First-principles data

Within DFT (PBEsol), tetragonal ZnPdY4 (P4/mmm, #123) is found to have an average DOS within approximately ±0.2 eV of the Fermi level of 1.205 states/eV per atom, an arithmetic mean of the Voigt and Reuss shear moduli of 29.48 GPa, a Young's modulus E in the Hill approximation of 75.56 GPa, a single-crystal elastic constant C11 of 98.60 GPa, a single-crystal elastic constant C12 of 45.31 GPa and a single-crystal elastic constant C13 of 40.17 GPa. tetragonal ZnPt2Sc (I4/mmm, #139) was studied in LDA (VWN), where its average DOS within approximately ±0.2 eV of the Fermi level equals 0.291 states/eV per atom and its mean Fermi velocity ⟨v_F⟩ equals 7.358 10⁵ m/s. Within DFT (PBEsol), orthorhombic SnAl5 (Cmmm, #65) (at the lattice parameters of Al5Ge) is found to have an EPC constant λ of 0.494 and a mean free path l_e of conduction electrons at 300 K of 15.51 nm. Within DFT (r2SCAN), orthorhombic AlPtTa (Imma, #74) is found to have a volume of 15.5 Å3/atom. Within vdW-DF, rhombohedral Co3RuSc2 (R-3m, #166) is found to have a net magnetic moment μ of 0.37 μB per atom. In3Al2PSb4 (R3m) was studied in hybrid DFT (HSE06), where its calculated smallest direct gap equals 0.245 eV. Within PET-OMAD-S (machine-learned potential), monoclinic gallium orthotantalate (C2/m, #12) is found to have a volume of 12.5 Å3/atom. cubic aluminium tantalate (F-43m, #216) was studied in hybrid DFT (HSE06), where its volume equals 23.6 Å3/atom. Experimentally, AlTaO4 (C2/m) has a volume of 11.73 Å³/atom (diffraction). rhombohedral AuIr3 (R-3m, #166) (-1% biaxial strain parallel to (0001)) was studied in DFT (PBEsol), where its volume equals 14.6 Å3/atom. Within DFT-LDA, TiMo3 (P4/mmm) is found to have a volume of 15.0 Å3/atom. Within hybrid DFT (HSE06), tetragonal Ga2Ag2Ba (I4/mmm, #139) is found to have a calculated bandgap of 0.00 eV. Within r²SCAN+rVV10, tetragonal AgRb2F5 (P4/mmm, #123) is found to have a volume of 18.9 Å3/atom. hexagonal CdRbP (P6_3/mmc, #194) was studied in TPSS, where its calculated smallest direct gap equals 0.291 eV. Within r²SCAN+D3(BJ)-ATM, Ta2Ti3N5 (P-6m2) (on the lattice of Ta2W3N5) is found to have a net magnetic moment μ of 0.28 μB per atom. monoclinic nickel trialuminide (C2/m, #12) was studied in DFT (PBEsol), where its lowest optical phonon frequency at Γ (imaginary shown as negative) equals 97.47 1/cm. Within DFT (r2SCAN), hexagonal copper aluminum sulfide (P6_3/mmc, #194) (-1.2% uniaxial strain parallel to [11-20]) (remark: without LO-TO splitting) is found to have a highest phonon wavenumber at q = 0 (without LO–TO splitting) of 507 1/cm. In the lab, unstrained CuAlS2 (I-42d) shows a highest zone-centre phonon of 446 cm⁻¹ (single crystal, 300 K, Raman scattering). Within PET-OMat-S (machine-learned potential), trigonal AlGa2As3 (P3m1, #156) (remark: without LO-TO splitting) is found to have a highest phonon wavenumber at q = 0 (without LO–TO splitting) of 362 1/cm. Within hybrid DFT (HSE06), monoclinic PbSnAg2Br6 (Cm, #8) (+2% biaxial strain parallel to (001)) is found to have a calculated bandgap of 3.61 eV. Within EAM (force field), tetragonal AgTi2 (I4/mmm, #139) (-2% uniaxial strain parallel to [100]) is found to have a strain energy of 2.463 meV per atom and a uniaxial normal stress (compression negative) of -2.331 GPa. trigonal BeCd2S2Te (P3m1, #156) was studied in DFT (r2SCAN), where its lowest optical phonon frequency at Γ (imaginary shown as negative) equals 32.30 1/cm. hexagonal Zr3O2S (P6_3/mmc, #194) (at the lattice parameters of Zr3C2S) was studied in hybrid DFT (HSE06), where its calculated bandgap equals 0.00 eV. Within hybrid DFT (HSE06), AlB2-type manganese diboride is found to have a calculated bandgap of 0.00 eV. In the lab, it shows a band gap of 0 eV (a metal, no gap). Ta2WSi6 (C222) was studied in DFT (PBEsol) (remark: without LO-TO splitting), where its highest phonon wavenumber at q = 0 (without LO–TO splitting) equals 428 1/cm. Within hybrid DFT (HSE06), monoclinic YCs2SbTe4 (P2/m, #10) is found to have a calculated bandgap of 1.67 eV. monoclinic In3AsS2Se4 (Cm, #8) was studied in rVV10 (remark: doubtful), where its hole effective mass (harmonic mean over directions) equals 0.745 m_e. CsRbAsBr5 (Imm2) was studied in r²SCAN+D3(BJ) (remark: doubtful), where its electron effective mass equals 0.67 m_e. Within r²SCAN+D3(BJ), rhombohedral Al3In4PAs6 (R3m, #160) is found to have a volume of 25.2 Å3/atom. Within PET-OMAD-S+D3(BJ) (machine-learned potential), CaCl2-type platinum(IV) oxide (-4.5% uniaxial strain parallel to [001]) is found to have a lowest optical phonon frequency at Γ (imaginary shown as negative) of 179.0 1/cm. GaPS2TeSe (P1) was studied in DFT (PBEsol), where its hole effective mass (harmonic mean over directions) equals 0.647 m_e, its arithmetic mean of the Voigt and Reuss shear moduli equals 13.59 GPa, its Young's modulus E in the Hill approximation equals 33.69 GPa, its Poisson's ratio (Voigt–Reuss–Hill average) equals 0.240 and its longitudinal acoustic velocity (polycrystalline average) equals 3.133 km s⁻¹. Within rVV10, Hg3GeSe4 (C2) is found to have a formation enthalpy of -0.11 eV atom⁻¹. orthorhombic In2AlCo6Hf3 (Immm, #71) was studied in DFT (PBEsol), where its volume equals 14.1 Å3/atom. orthorhombic GaLa3Mg2 (Cmmm, #65) was studied in DFT (PBEsol), where its arithmetic mean of the Voigt and Reuss shear moduli equals 22.76 GPa, its Young's modulus E in the Hill approximation equals 57.67 GPa, its Drude plasma energy ħω_p averaged over directions equals 2.723 eV, its directionally averaged resistivity–mean free path product equals 19.44 10⁻¹⁶ Ω m², its Poisson's ratio (Voigt–Reuss–Hill average) equals 0.267 and its longitudinal acoustic velocity (polycrystalline average) equals 3.694 km s⁻¹.